D03 Fe3Ga in Fm-3m by DFT (r2SCAN) => μ_spin(Fe) 2.71 μB [expt.: ordered moment 1.7 μB (for Fe)]
tetragonal FeSb2O4 in No. 135 by rev-vdW-DF2 => μ_spin(Fe) 3.31 μB [expt.: ordered moment 3.8 μB (for Fe, roughly, at 4.2 K, by neutron diffraction, on a powder)]
magnetite (triiron tetraoxide) in No. 227 by r2SCAN+U => μ_spin(Fe) 3.95 μB [expt.: ordered moment 3.82 μB (single crystal, for Fe, 298 K, A (tetrahedral) site, 1.2% Ti, room temperature uncertain)]
srebrodolskite (dicalcium ferrite) by r2SCAN0 => μ_spin(Fe) 4.02 μB [expt.: ordered moment 4.5 μB (for Fe, 4.2 K)]
α-Fe2O3 in R-3c by revTPSS => μ_spin(Fe) 3.46 μB [expt.: ordered moment 4.9 μB (α, for Fe)]
chalcopyrite AgFeSe2 by r2SCAN-L => μ_spin(Fe) 3.27 μB
monoclinic CaFeSi2O6 in No. 15 by MS2 => μ_spin(Fe) 0.00 μB
FeTe2O5Br in P21/c by HSE06+D3 (remark: D3 may have made this false) => μ_spin(Fe) 3.96 μB [expt.: ordered moment 4.02 μB (single crystal, for Fe, amplitude of incommensurate modulated moment, combined 1.8 K and 5 K data, neutron diffraction)]
filled skutterudite PrFe4P12 by BLYP (remark: 4f moments left out) => μ_spin(Fe) 0.00 μB
orthoferrite samarium ferrite in No. 62 by r2SCAN+D3 (remark: 4f moments left out) => μ_spin(Fe) 3.79 μB [expt.: ordered moment 3.692 μB (single crystal, for Fe, single-crystal neutron diffraction at 300 K)]
Tb3Fe5O12 in Ia-3d by RPBE (remark: 4f moments left out) => μ_spin(Fe) 3.63 μB
wüstite (iron monoxide) by vdW-DF-cx => μ_spin(Fe) 3.27 μB [expt.: ordered moment 4.03 μB (for Fe, for the composition Fe₀.₉₉O, at 8 K, by neutron diffraction, on a powder)]
cubic Fe2VSn in No. 225 by DFT (PBEsol) => μ_spin(Fe) 1.24 μB, μ_spin(V) 0.00 μB
filled skutterudite LaFe4Sb12 by PBE+U => μ_spin(Fe) 2.35 μB
kagome Fe3Sn2 by r2SCAN0 => μ_spin(Fe) 3.13 μB [expt.: ordered moment 2.1 μB (single crystal, for Fe, 5 K, saturation magnetization per Fe)]
strontium hexaferrite (SrM) by PBE+U => μ_spin(Fe) 3.87 μB, μ_spin(O) 0.38 μB